SnWTe8 (P422) | optB88-vdW | volume: 36.0 Å³ per atom
B2 AlIr | WC | mean carrier speed at the Fermi energy: 3.909 10⁵ m/s
NbW (Cmmm), +1.5% axial strain along [010] at fixed cross-section | DFT (PBEsol) | electronic density of states near the Fermi level (within about 0.2 eV): 0.634 states/eV per atom | mean carrier speed at the Fermi energy: 7.427 10⁵ m/s | strain energy: 3.505 meV/atom | applied uniaxial stress (σ > 0 for tension): 4.858 GPa
cubic F₆Rb₂Si, uniaxial strain ε = +0.5% along [001] | r2SCAN meta-GGA (remark: doubtful) | hole effective mass (harmonic mean over directions): 9.063 mₑ
Mg₄O₈TiZr (C2/m), uniaxial strain ε = +3% along [001] | DFT (PBEsol) | maximum distance from O to its first-shell neighbors: 2.122 Å | strain averaged over the two transverse directions: -0.863 %
BaO₃Zr (I4/mcm), -1.5% axial strain along [001] at fixed cross-section | vdW-DF-cx | theoretical minimum direct band gap: 3.269 eV; vs experiment: unstrained BaO3Zr (cubic perovskite, Pm-3m): smallest direct gap 4.86 eV (UV-visible transmittance)
ordered Hf₀.₅Ti₀.₅N (P4/mmm) | DFT (PBEsol) | lowest optical-branch frequency at the BZ center (negative for an imaginary mode): 207.5 1/cm
CrO₆W, 2D sheet, at the lattice parameters of WMoO₆ | DFT (PBEsol) (remark: doubtful; without LO-TO splitting) | highest-frequency Γ mode without LO–TO splitting: 1065 1/cm